At the HSE06 level, ordered Cd0.5Zn0.5Se0.5Te0.5 (P3m1) (biaxially strained by -4.5% in the (0001) plane) shows a volume per atom of 27.3 A^3/atom. According to PBEsol, Si3Ge2Sn (I-4m2) (uniaxial strain ε = +2.4% along [001]) has a volume per atom of 23.2 A^3/atom. At the HSE06 level, Nb4AlC2P (P-6m2) shows a volume per atom of 13.9 A^3/atom. At the HSE06 level, LiCa2PO (P4/mmm) shows a volume per atom of 17.2 A^3/atom. According to GFN1-xTB (tight binding), BeTe (Fm-3m) has a volume per atom of 17.4 A^3/atom. According to HSE06, GaBiSe4 (Cmmm) (remark: doubtful: it relaxed to a cell whose proportions differ from the given one's by over 8%) has a volume per atom of 26.7 A^3/atom. At the LDA level, iron diarsenide (Pnnm) (P = 4 GPa) shows a volume per atom of 14.1 A^3/atom. When FeAs2 (Pnnm) at ambient pressure is measured, the volume is 15.23 Å³/atom (diffraction). According to HSE06, TiNbMoIr (F-43m) has a volume per atom of 15.5 A^3/atom.